{"formula": "AlTi₄N₃", "sg": "P6₃/mmc", "lab value": "a = 2.99, c = 23.37 Å", "xc": "LAK", "lattice constant a [Å]": 2.999, "lattice constant c [Å]": 23.572}
{"formula": "Na2Ta4O11", "sg": "R-3c", "case": "on the r2SCAN structure", "lab value": "band gap = 4.3 eV (powder)", "xc": "PBEsol-1/2", "calculated band gap [eV]": 5.37}
{"formula": "K2NiF4-type distrontium ruthenate", "lab value": "C33 = 257.2 GPa (tetragonal layered perovskite, single crystal, 4 K, resonant ultrasound spectroscopy), C44 = 69.5 GPa (tetragonal layered perovskite, single crystal, 4 K, resonant ultrasound spectroscopy), C66 = 65.5 GPa (tetragonal layered perovskite, single crystal, 4 K, resonant ultrasound spectroscopy)", "xc": "HSEsol", "elastic constant C33 [GPa]": 281, "elastic constant C44 [GPa]": 65.1, "elastic constant C66 [GPa]": 59.2}
{"formula": "Ba3V4O13", "sg": "C2/c", "lab value": "static permittivity = 9.6 (polycrystal, microwave dielectric measurement)", "xc": "RPBE", "remark": "it relaxed far from the starting structure", "static dielectric constant": 12.1}
{"formula": "fangite (Tl₃AsS₄)", "xc": "revPBE+D3", "remark": "D3 may have made this false", "formation energy [eV per atom]": -0.37}
{"formula": "calcium hydroxide", "sg": "P-3m1", "lab value": "a = 3.593 Å (portlandite, cadmium iodide type)", "xc": "LDA", "lattice constant a [Å]": 3.498, "lattice constant c [Å]": 4.617}
{"formula": "skutterudite rhodium triantimonide", "xc": "optB88-vdW", "elastic constant C33 [GPa]": 172, "elastic constant C44 [GPa]": 44.9, "elastic constant C66 [GPa]": 44.9}
{"formula": "ErBiW₂O₉", "sg": "Pnma", "xc": "LAK", "remark": "4f levels left out", "calculated band gap [eV]": 3.64}
{"formula": "Ca2CuO3", "sg": "Immm", "lab value": "volume = 12.56 Å³/atom (diffraction)", "xc": "HSE06", "volume [Å³ per atom]": 12.5}
{"formula": "cubic Laves phase HfV₂", "xc": "r²SCAN+D3", "net magnetic moment [μB per atom]": 0.26}
{"formula": "rubidium metaborate", "sg": "R-3c", "lab value": "volume = 16.12 Å³/atom (293 K, diffraction)", "xc": "PBE+D3", "volume [Å³ per atom]": 16.3}
{"formula": "terbium tetraboride", "sg": "P4/mbm", "xc": "PBEsol", "isotropic shear modulus [GPa]": 150, "isotropic Young's modulus [GPa]": 356, "isotropic Poisson's ratio": 0.185, "elastic constant C11 [GPa]": 461, "elastic constant C12 [GPa]": 83.8, "elastic constant C13 [GPa]": 38.4}
{"formula": "LiEuPSe₄", "sg": "Ama2", "xc": "HSE06", "spin moment of Eu [μB]": 6.92}
{"formula": "iron orthosilicate", "sg": "Pnma", "lab value": "bulk modulus = 136.7 GPa (300 K, isothermal, isotropic average)", "xc": "r²SCAN+rVV10", "bulk modulus [GPa]": 145}
{"formula": "CeNiC₂", "sg": "Amm2", "xc": "BEEF-vdW", "volume [Å³ per atom]": 13.5}
{"formula": "Heusler Mn₂VGa", "sg": "Fm-3m", "lab value": "ordered moment = 1.28 μB (for Mn, with roughly 8% anti-site disorder, at 6 K, by neutron diffraction), ordered moment = 0.7 μB (for V, with roughly 8% anti-site disorder, at 6 K, by neutron diffraction)", "xc": "r²SCAN+D4", "spin moment of Mn [μB]": 3.34, "spin moment of V [μB]": 1.98}
{"formula": "orthorhombic Ruddlesden–Popper La4310", "sg": "Cmce", "lab value": "volume = 12.16 Å³/atom (diffraction)", "xc": "rVV10", "volume [Å³ per atom]": 12.6}
{"formula": "wakefieldite (yttrium orthovanadate)", "lab value": "static permittivity = 11.03 (polycrystal, microwave TE01δ resonator)", "xc": "PBE0", "static dielectric constant": 11.4}
{"formula": "rock-salt europium sulfide", "sg": "Fm-3m", "lab value": "formation enthalpy = -106.7 kcal/mol (298 K)", "xc": "MACE-MPA-0 (a learned potential that was trained on PBE), at its own relaxed structure and not DFT's", "formation energy [eV per atom]": -2.16}
{"formula": "SiS2-type beryllium bromide", "xc": "vdW-DF2", "calculated least direct gap [eV]": 4.97}
{"formula": "ilmenite-type cobalt titanate", "lab value": "ordered moment = 3.08 μB (ilmenite, for Co, 1.5 K, neutron powder diffraction)", "xc": "BLYP", "spin moment of Co [μB]": 2.43}
{"formula": "magnesium orthoborate", "sg": "Pnnm", "xc": "r²SCAN0", "formation energy [eV per atom]": -2.93}
{"formula": "2H-MoSe2", "sg": "P63/mmc", "lab value": "a = 3.288 Å (2H)", "xc": "PBE+U", "lattice constant a [Å]": 3.322, "lattice constant c [Å]": 15.052}
{"formula": "cesium thiocyanate", "sg": "Pnma", "xc": "HSEsol", "isotropic shear modulus [GPa]": 4.10, "isotropic Young's modulus [GPa]": 11.1, "isotropic Poisson's ratio": 0.356, "elastic constant C11 [GPa]": 19.5, "elastic constant C12 [GPa]": 6.5, "elastic constant C13 [GPa]": 14.5}